| Compound | Space group | System | Functional | Remark | Result | experimental value |
|---|---|---|---|---|---|---|
| Pt6TeSe10S | - | sheet | r2SCAN | doubtful: it includes the strain energy of another functional's geometry | formation energy -0.4 eV per atom | - |
| AgAl3 | Pm-3m | (111) facet, film thickness 11.6 Å | PBEsol | - | calculated band gap 0.0 eV | - |
| Al3Ga2P2As3 | Imm2 | - | PBEsol | - | lattice constant a 3.951 Å; lattice constant b 3.952 Å; lattice constant c 27.91 Å; density 3.865 g/cm³; mean distance to the nearest neighbour 2.413 Å; shortest distance between two atoms 2.383 Å | - |
| ordered Ga0.6In0.4Sb | R3m | (11-20) facet, film thickness 8.9 Å | PBEsol | - | mean distance to the nearest neighbour 2.689 Å; distance between the film's outermost nuclei 7.713 Å; shortest distance between two atoms 2.626 Å | - |
| ordered Zr0.5Ti0.5Cu | P4/mmm | (110) facet, film thickness 4.4 Å | PBE | - | work function 3.8 eV | - |
| dimolybdenum nitride (Mo2N) | R-3m | (11-20) facet, film thickness 5.8 Å | PBE | - | calculated band gap 0.0 eV | bulk Mo2N (phase not stated): band gap 0 eV (a metal, no gap) |
| wurtzite magnesium telluride | - | - | r2SCAN+D3(BJ) | doubtful: it includes the strain energy of another functional's geometry | formation energy -1.0 eV per atom | formation enthalpy -208 kJ/mol, or -1.08 eV/atom (powder, tabulated experimental enthalpy) |
| GaAlO3 | R3c | - | r2SCAN | - | bulk modulus 244 GPa | - |
| FeB-type lanthanum monosilicide | - | neutral La-site vacancy, in the silicon-rich limit, using a cell of 32 atoms | r2SCAN | - | formation energy 1.4 eV | - |
| rhombohedral BaTiO3 | R3m | N substituting for O, 16.7% N | PBEsol | - | lattice constant a 5.680 Å; lattice constant c 6.957 Å; mean distance from the doped site to its nearest neighbour 2.039 Å; change in volume per atom 1.073 % | - |
| Ga3Lu | Pm-3m | - | PBEsol | - | calculated band gap 0.0 eV | band gap 0 eV (a metal, no gap) |
| MgO | Fm-3m | - | PBEsol | - | volume 9 Å³ per atom | volume 9.34 Å³/atom (296 K, diffraction) |
| titanium monosilicide (TiSi) | - | (100) thin film, thickness ~7 Å, Zr replacing the outermost Ti atoms | optB86b-vdW | - | density of states within about 0.2 eV of the Fermi level 0.521 states/eV per atom | - |
| TaWC2 | P4/mmm | - | PBEsol | - | volume 11 Å³ per atom | - |
| beta-tin germanium | - | - | MACE-MPA-0 (machine-learned potential) | - | volume 20 Å³ per atom | Ge (Fd-3m): volume 22.63 Å³/atom (298 K, diffraction) |
| HfZrTiGeO8 | P222 | - | PBEsol+U | doubtful | hole mass (harmonic mean over directions) 2.571 m_e | - |
| shcherbinaite (vanadium(V) oxide) | - | (010) facet, film thickness 11.6 Å | PBEsol | - | ionization potential 6.7 eV | - |
| Cu3Se2 | Cm | - | SCAN | doubtful | density of states within about 0.4 eV of the Fermi level 0.572 states/eV per atom | - |
| Al3CoTaTi | Amm2 | - | MACE-MPA-0 (machine-learned potential) | - | formation energy -0.3 eV per atom | - |
| AuPd | P-6m2 | - | optB88-vdW | - | density of states within about 0.2 eV of the Fermi level 0.586 states/eV per atom; mean Fermi velocity 5.582 10⁵ m/s | - |
| InAl2Sc3Y2N8 | Pmm2 | - | PBE | - | density 5.185 g/cm³; mean distance to the nearest neighbour 2.201 Å; lattice constant a 3.187 Å; lattice constant b 4.661 Å; lattice constant c 12.80 Å; mean distance from In to its 6 nearest neighbours 2.338 Å | - |
| TiAlO3 | R3c | - | PBE+U | - | net magnetic moment 0.2 μB per atom | - |
| Li4HfZrO6 | C2 | - | PBE | - | mean distance from Zr to its 6 nearest neighbours 2.110 Å; mean distance from Hf to its 6 nearest neighbours 2.091 Å | - |
| WTaC | P3m1 | neutral Ta-on-W antisite, 27-atom supercell, referenced to the pure elements | PBE | doubtful: it includes the strain energy of another functional's geometry | formation energy -0.8 eV | - |
| MoVN2 | P-6m2 | Ru substitutional on Mo, 1-in-8 replacement | r2SCAN+SOC | doubtful: it includes the strain energy of another functional's geometry | substitution energy 1.9 eV | - |
| CdHgSeTe | R3m | - | PBE+D3 | - | calculated band gap 0.0 eV | - |
| ReLa2O5 | P4/n | - | r2SCAN | doubtful | calculated widest gap near the Fermi level 1.180 eV | - |
| CdPO3 | - | atomically thin sheet | HSE06 | - | electron affinity 5.5 eV | - |
| Al8Cu2AuAg | C222 | - | PBEsol | - | density of states within about 0.4 eV of the Fermi level 0.335 states/eV per atom | - |
| Ga3Al5Te4Se4 | - | neutral Al-on-Ga antisite (next to 1 Al and 3 Se) in a sheet, 32-atom simulation cell | PBEsol | - | height between the outermost atoms 5.015 Å; mean outward shift of the defect site's first shell of neighbours -0.006 Å; largest shift of a host atom 0.070 Å | - |
| indium monotelluride (InTe) | P6_3/mmc | atomically thin sheet, 1 ML | HSE06 | - | calculated smallest direct gap 2.324 eV | InTe (P63/mmc): band gap 2.1 eV (film, 1 layer, scanning tunnelling spectroscopy) |
| copper indium telluride (CuInTe2) | P-4m2 | - | PBE+D3(BJ) | - | formation energy -0.1 eV per atom | CuInTe2 (I-42d): formation enthalpy -107.1 kJ/mol |